Within r²SCAN, MgSeO4 (magnesium selenate) (I-4, no. 82) is found to have an average electron effective mass of 0.67 m_e.

HfSc2Ru3 (P4/mmm, no. 123) was studied in r²SCAN, where its crystal density equals 9.609 g/cm³, its average nearest-neighbor distance equals 2.761 Å, its unit cell dimension a equals 3.206 Å, its unit-cell parameter c equals 9.611 Å and its mean Sc-site bond distance (CN = 8) equals 2.784 Å.

Within MACE-MPA-0 (machine-learned potential), Sc4Zr2In2ON (I4/mmm, no. 139) is found to have an isotropic shear modulus μ (Hill approximation) of 68.06 GPa, an aggregate Young's modulus Y (VRH) of 167.1 GPa, a maximum zone-centre vibrational frequency of the computational cell of 427.3 cm⁻¹, a mixing enthalpy with respect to P4/mmm Sc2ZrInO and P4/mmm Sc2ZrInN of -8.653 meV/atom, a VRH Poisson's ratio of 0.228 and a polycrystalline longitudinal elastic wave velocity vl of 5.816 km s⁻¹.

ordered Sc0.5Al0.5N (R-3m, no. 166) (-2.4% strain along the [11-20] axis, no transverse cell relaxation) was studied in SCAN+rVV10, where its elastic strain energy equals 9.370 meV/atom and its uniaxial normal stress (compression negative) equals -12.73 GPa.

Within PET-OMat-S (machine-learned potential), Sc2IrNi3 (R-3m, no. 166) (remark: without LO-TO splitting) is found to have a maximum zone-center phonon frequency (no LO-TO splitting) of 320 cm⁻¹.

Within HSE, SrMg2Se3 (Immm, no. 71) is found to have an E_form of -1.61 eV per atom.

PbMg2ZnSe4 (Pm, no. 6) was studied in GGA-PBEsol, where its E_form equals -0.80 eV per atom.

VNi (Cmmm, no. 65) was studied in HSE (remark: doubtful: it relaxed to a cell whose proportions differ from the given one's by over 8%), where its V/N equals 11.7 Å³ per atom.

LiCdAlS3 (Cm) was studied in DD-r²SCANH, where its theoretical minimum direct band gap equals 4.316 eV.

Within HSE12s, TaW6 (R-3m, no. 166) (remark: without LO-TO splitting) is found to have a maximum zone-center phonon frequency (no LO-TO splitting) of 209 cm⁻¹.

Within HSE, CaZnGa2 (Cmcm, no. 63) is found to have a DOS within ~0.2 eV of EF of 0.270 states/eV per atom.

TiMoS4 (R3m, no. 160) ([1-100] axis strained uniaxially by -0.8%) was studied in GFN1-xTB (tight binding) (remark: doubtful: it relaxed to a cell whose proportions differ from the given one's by over 8%), where its V/N equals 17.4 Å³ per atom.

Within PET-OMat-S (machine-learned potential), Ga4Al2P5Sb (P3m1, no. 156) is found to have an elastic stiffness constant C44 of 35.22 GPa, a VRH Poisson's ratio of 0.255, a Vickers hardness (empirical model) of 6.056 GPa, a polycrystalline longitudinal elastic wave velocity vl of 5.674 km s⁻¹, an isotropic aggregate VS of 3.253 km s⁻¹ and an elastic Debye temperature θD of 382.5 K.

Within PET-OMat-S+D3(BJ) (machine-learned potential), rutile tin(IV) oxide (+1.5% [100]/[001] shear strain) is found to have an elastic strain energy of 0.775 meV/atom and a shear stress of 1.325 GPa.

CuAl2-type iron digermanide ([001] axis strained uniaxially by -2.4%) was studied in r²SCAN, where its unit cell dimension a equals 5.948 Å, its unit-cell parameter c equals 4.791 Å, its crystal density equals 7.880 g/cm³, its average nearest-neighbor distance equals 2.498 Å, its shortest Fe–X distance (X in the first shell) equals 2.395 Å and its longest Fe–neighbour distance in the first coordination sphere equals 2.550 Å. When unstrained FeGe2 (CuAl2 type, I4/mcm) is measured, a = 5.899 Å. When unstrained FeGe2 (tetragonal, I4/mcm) is measured, the density is 7.7 g/cm³.

Hg3Be5S5Se3 (P3m1) was studied in r²SCAN, where its crystal density equals 5.611 g/cm³, its average nearest-neighbor distance equals 2.234 Å, its unit cell dimension a equals 3.719 Å, its unit-cell parameter c equals 25.79 Å and its mean Be-site bond distance (CN = 4) equals 2.218 Å.

Within optB88-vdW, Ti4Ru3Cu (Pmmm, no. 47) (remark: doubtful: it includes the strain energy of another functional's geometry) is found to have an E_form of -0.59 eV per atom.

Within WC, Pb2Ga2O5 (Ima2) is found to have a hole conductivity effective mass (directional harmonic mean) of 0.631 m_e.

BeCdSn2Sb4 (I-4, no. 82) was studied in HSE, where its V/N equals 31.2 Å³ per atom.

Ti4PAsBiSb (P2/m) (-1.5% biaxial strain in the (001) plane) was studied in LAK, where its DOS within ~0.2 eV of EF equals 0.623 states/eV per atom.

LaYCo (Immm) (at 6 GPa) was studied in HSE, where its V/N equals 23.3 Å³ per atom.

Within LDA, BeZnTe2 (R3m, no. 160) ((0001)-plane biaxial strain: +1.5%) is found to have a theoretical minimum direct band gap of 1.966 eV.

Within vdW-DF2, Ba4MgTe5 (I4/mmm, no. 139) is found to have a hole conductivity effective mass (directional harmonic mean) of 0.535 m_e.

Within GGA-PBEsol, K5CuSbAs (R3m, no. 160) is found to have a lowest zone-center optical phonon frequency (negative if imaginary) of 41.97 cm⁻¹.

BeHgS2 (Pmc2_1, no. 26) was studied in SCAN+rVV10, where its hole conductivity effective mass (directional harmonic mean) equals 0.492 m_e.

Within HSE, Tl3In2Cl2Br3 (Cm) is found to have a shortest In–X distance (X in the first shell) of 3.238 Å and a longest In–neighbour distance in the first coordination sphere of 3.363 Å.

Within r²SCAN+SOC, IrRh2Si2 (C2/m) is found to have a DOS within ~0.4 eV of EF of 0.234 states/eV per atom.

Within LDA, Ag4Se3 (I4_1/amd, no. 141) (remark: doubtful: it includes the strain energy of another functional's geometry) is found to have an E_form of 0.18 eV per atom.

Mg2GeO4 (magnesium orthogermanate) (Fd-3m, no. 227) was studied in MACE-MPA-0+D3(BJ) (machine-learned potential), where its V/N equals 10.3 Å³ per atom. Experimentally, Mg2GeO4 (Fd-3m) has a volume of 10.01 Å³/atom (diffraction).

Within TASK, ordered In0.25Ga0.75As (R3m, no. 160) is found to have a theoretical minimum direct band gap of 0.896 eV. In experiments on In0.25Ga0.75As (alloy, F-43m), the band gap is 1.18 eV (film, strained on GaAs, optical measurement).

Y2AsTe (R-3m, no. 166) was studied in GGA-PBEsol, where its elastic stiffness constant C13 equals 53.77 GPa, its elastic stiffness constant C33 equals 114.3 GPa, its elastic stiffness constant C44 equals 62.90 GPa, its Drude ħω_p (rms average over x, y and z) equals 4.117 eV, its basal-plane Drude plasma energy ħω_p equals 4.512 eV and its Drude plasma frequency for light polarized along c equals 3.184 eV.

CsAlSeS (Ama2) (+1% uniaxial strain along [001]) was studied in GGA-PBEsol, where its V/N equals 35.2 Å³ per atom.